Calculated properties

At the MS-B86bl level, Pt₃C [No. 167] shows a volume of 13.2 Å3/atom.
According to rVV10, Hf₂SSe₂Te [No. 156] has a volume of 26.3 Å3/atom.
At the HSEsol level, Ni₄TaHfSi₄ [No. 65] shows a volume of 12.7 Å3/atom.
At the r²SCAN level, Ge₆S₂Se₃Te [No. 10] shows a volume of 22.0 Å3/atom.
At the GGA-PBEsol level, Al₅MoTi₂ [No. 47] shows a volume of 15.3 Å3/atom.
According to r²SCAN, hexagonal perovskite Ta₄Ba₅O₁₅ (ε_[11̄00] = -1.6%, uniaxial) has a volume of 14.3 Å3/atom. Measurements on unstrained Ta4Ba5O15 (P-3m1) find a volume of 14.29 Å³/atom (298 K, diffraction).
At the BEEF-vdW level, ScRbTe₂ [No. 194] shows a volume of 35.5 Å3/atom.
At the SevenNet-l3i5 (machine-learned potential) level, Mg₂AsSbO₆ [No. 148] shows a volume of 12.2 Å3/atom.
According to PET-OMAD-S+D3(BJ) (machine-learned potential), SiGe3O8 [P-4] has a volume of 15.1 Å3/atom.
At the optB86b-vdW level, AlPt [P4/mmm] shows a volume of 14.6 Å3/atom.
According to Stillinger-Weber (force field), Hg₂CdZnS₄ [No. 82] has a volume of 23.7 Å3/atom.
According to GGA-PBEsol, Ga5Al2As4Sb3 [R3m] (-0.5% biaxial strain in the (10-10) plane) has a volume of 25.1 Å3/atom.